Formula	Symmetry	Method	E$_{form}$ [eV per atom]	experiment
Cs3NaPb7O16	Cmcm	r²SCAN+rVV10	-1.19	-
BaNi$_3$O$_6$	P-31m, #162	r²SCAN+rVV10	-1.54	-
platinum triiodide	C2/c, #15	r²SCAN+rVV10	-0.18	Pt2I6 (phase not stated): formation enthalpy = -168 kJ/mol, or -0.218 eV/atom
sodium magnesium fluoride	R3c, #161	r²SCAN+U	-3.52	NaMgF3 (Pnma): formation enthalpy = -1702 kJ/mol (powder, 298 K, precipitation calorimetry)
FeWCl$_6$	P2, #3	r²SCAN+U+rVV10	-1.07	-
NbSiBr$_8$	C2/m, #12	r²SCAN+rVV10	-0.94	-
Ga3CrTe5	P3m1	r²SCAN+rVV10	-0.41	-
Tb$_5$Pt$_2$Bi	I4/mcm, #140	PBE	-0.92	-
TlTaN$_2$Br$_6$	I-4m2, #119	r²SCAN+rVV10	-0.83	-
K2Sr(SO4)2	R-3m	r2SCAN	-2.23	-
technetium tribromide	R-3, #148	r²SCAN+rVV10	-0.50	-
W$_3$Ru$_4$SnB$_2$	P4/mbm, #127	PBE	-0.08	-